We ran HSE on Zn3MoN4 in Pmn21 and found that its computed direct band gap is 3.68 eV, its computed E_g^SOC is 3.39 eV, its crystallographic density D_x is 5.93 g cm⁻³ and its energy relative to competing phases is -69 meV per atom.
When B25C6N25 in Pm, #6 is calculated with HSE, the computed direct band gap is 0.55 eV, the crystallographic density D_x is 1.90 g cm⁻³ and the energy relative to competing phases is 28 meV per atom.
When Ba3PN in Pnma is calculated with HSE, the computed direct band gap is 0.95 eV and the computed E_g^SOC is 0.95 eV.
We ran HSE on Zn5S3F4 in P-4m2 and found that its computed direct band gap is 3.81 eV.
When yttrium bismuth indium sulfide (Y11Bi4InS24) in P-1, #2 is calculated with HSE, the computed direct band gap is 2.64 eV and the crystallographic density D_x is 4.32 g cm⁻³.
We ran HSE on Ag2SiSe3 in Cmc21 and found that its computed direct band gap is 1.80 eV and its computed E_g^SOC is 1.48 eV.
We ran r2SCAN+rVV10 on Mg4CrO4N in I4/mmm, #139 and found that its computed direct band gap is 1.48 eV.
We ran HSE on strontium copper oxide (SrCu2O2) in I4_1/amd, #141 and found that its computed direct band gap is 3.12 eV and its computed E_g^SOC is 3.08 eV. In experiments on it, the band gap is 3.2 eV (p-type).
When Ba2SiSe2S2 in P21/m is calculated with r2SCAN+rVV10, the computed direct band gap is 3.26 eV.
We ran HSE on cadmium gallium tantalum nitride (Cd2GaTaN4) in I-42m, #121 and found that its computed direct band gap is 2.71 eV.
We ran HSE on MgBeSi2As4 in I-4 and found that its computed direct band gap is 1.79 eV and its computed E_g^SOC is 1.69 eV.
We ran r2SCAN+rVV10 on germanium disulfide in P4_2/nmc, #137 and found that its computed direct band gap is 1.70 eV.
When Cd5Zn(SH)S5Cl in Cmc2_1, #36 is calculated with HSE06+D3, the computed direct band gap is 2.41 eV, the computed E_g^SOC is 2.41 eV, the crystallographic density D_x is 4.61 g cm⁻³ and the energy relative to competing phases is 19 meV per atom.
We ran HSE on CaYScO4 in Pnma and found that its computed direct band gap is 5.16 eV and its computed E_g^SOC is 5.15 eV.
We ran r2SCAN+U+rVV10 on β-vanadium pentoxide and found that its computed direct band gap is 2.20 eV. As measured, V2O5 (Pmmn) has a smallest direct gap of 2.3 eV (powder, diffuse reflectance).
When nickel molybdenum oxide (NiMo2O7) in P2_12_12, #18 is calculated with r2SCAN+U, the computed direct band gap is 2.92 eV.
When cesium arsenide (Cs2As3) in Fddd, #70 is calculated with HSE, the computed direct band gap is 1.41 eV and the computed E_g^SOC is 1.29 eV.
When chalcopyrite-type CuPN2 is calculated with HSE, the computed direct band gap is 3.66 eV.
When VO2Br in P2_1/m, #11 is calculated with HSE, the computed direct band gap is 2.58 eV and the computed E_g^SOC is 2.51 eV.
We ran HSE on LiCaMgSiN3 in C2/m, #12 and found that its computed direct band gap is 4.63 eV.
We ran HSE on ZnAlCrS4 in Imma and found that its computed direct band gap is 2.66 eV.
When MgSi2B12 in Cm is calculated with HSE, the computed direct band gap is 2.25 eV.
We ran r2SCANh on silver vanadium fluoride (AgVF6) in C2/m, #12 and found that its computed direct band gap is 1.95 eV, its crystallographic density D_x is 3.91 g cm⁻³ and its energy relative to competing phases is 7 meV per atom.
We ran HSE on Bi6RhThO8(NO3)8 in Cm, #8 and found that its computed direct band gap is 3.38 eV.